DFT results

Within r²SCAN, La₂NPSe₄ (space group P2₁/c) is found to have an average volume per atom of 26.2 Å³/atom.
Ga₂O₇Ru (space group C2/m) was studied in r2SCAN+rVV10, where its average volume per atom equals 10.7 Å³/atom.
YNiHfN3 (space group Fddd) was studied in r²SCAN, where its average volume per atom equals 11.5 Å³/atom.
Al₂Ni₂ScSi (space group P6/mmm) was studied in r²SCAN, where its average volume per atom equals 14.1 Å³/atom.
F₇PtSn (space group C2/c) was studied in r2SCAN+rVV10, where its average volume per atom equals 12.0 Å³/atom.
Al₃MoO₆ (space group Pna2₁) was studied in r2SCAN+U, where its average volume per atom equals 10.1 Å³/atom.
Within r²SCAN, Ba2PdMoTe4 (space group P-1) is found to have an average volume per atom of 34.6 Å³/atom.
Within r²SCAN, Ag₃O₄PdY (space group P1̄) is found to have an average volume per atom of 14.9 Å³/atom.
Within r²SCAN, Cs2NaAlBi2 (space group Ibam) is found to have an average volume per atom of 39.6 Å³/atom.
Within r²SCAN, MgO₆Os₂ (space group C2/m) is found to have an average volume per atom of 10.6 Å³/atom.
Within r2SCAN+rVV10, AlSe₃Ti (space group C2/m) is found to have an average volume per atom of 23.0 Å³/atom.
Within r2SCAN+rVV10, Cu₅Sb₃Th (space group P2₁/m) is found to have an average volume per atom of 19.5 Å³/atom.
Within r²SCAN, AlO₃Ru (space group R32) is found to have an average volume per atom of 9.5 Å³/atom.
Sn2SbO6 (space group P-1) was studied in r2SCAN+rVV10, where its average volume per atom equals 12.4 Å³/atom.
GaO₂Sn (space group Immm) was studied in r2SCAN+rVV10, where its average volume per atom equals 15.3 Å³/atom.
O₁₈Ru₃Sr₆TiV (space group R3) was studied in r²SCAN, where its average volume per atom equals 12.3 Å³/atom.
BeMgO₂ (space group P6₃mc) was studied in r²SCAN, where its average volume per atom equals 9.3 Å³/atom.
Within r²SCAN, Ge₃LaSc₂ (space group P1̄) is found to have an average volume per atom of 22.1 Å³/atom.
Within r²SCAN, Ba₆HfNi₃O₁₈OsSc (space group R3m) is found to have an average volume per atom of 13.2 Å³/atom.
Within r²SCAN, MnSb₃Ti₂ (space group P6₃/mmc) is found to have an average volume per atom of 21.9 Å³/atom.
B₂CuTa₂ (space group Immm) was studied in r²SCAN, where its average volume per atom equals 11.2 Å³/atom.
Within r²SCAN, CuO₄Sc₂ (space group P4/mmm) is found to have an average volume per atom of 11.0 Å³/atom.
Within r²SCAN, rutile iron dioxide is found to have an average volume per atom of 9.9 Å³/atom. Experimentally, FeO2 (P1) has a volume of 14.21 Å³/atom (diffraction).
La2In3N5 (space group Cmc21) was studied in r²SCAN, where its average volume per atom equals 17.0 Å³/atom.
Within r2SCAN+U, Hf₂NiO₆ (space group P2₁2₁2₁) is found to have an average volume per atom of 10.6 Å³/atom.
CMnY (space group Pnma) was studied in PBEsol, where its average volume per atom equals 14.9 Å³/atom.
ordered Cs₀.₅Li₀.₅Au (space group I4̄2d) was studied in r²SCAN, where its average volume per atom equals 31.4 Å³/atom.
Within r²SCAN, Al₃Ge₃Ni (space group Cmmm) is found to have an average volume per atom of 18.7 Å³/atom.
Within r2SCAN+rVV10, B₂F₄S (space group C2) is found to have an average volume per atom of 15.2 Å³/atom.
CdZn3Si4As8 (space group P-4) was studied in HSE06, where its average volume per atom equals 22.2 Å³/atom.
HfO₆Sn₂ (space group Pbcn) was studied in r2SCAN+rVV10, where its average volume per atom equals 12.1 Å³/atom.
Within r²SCAN, SrGeO2 (space group P1) is found to have an average volume per atom of 16.6 Å³/atom.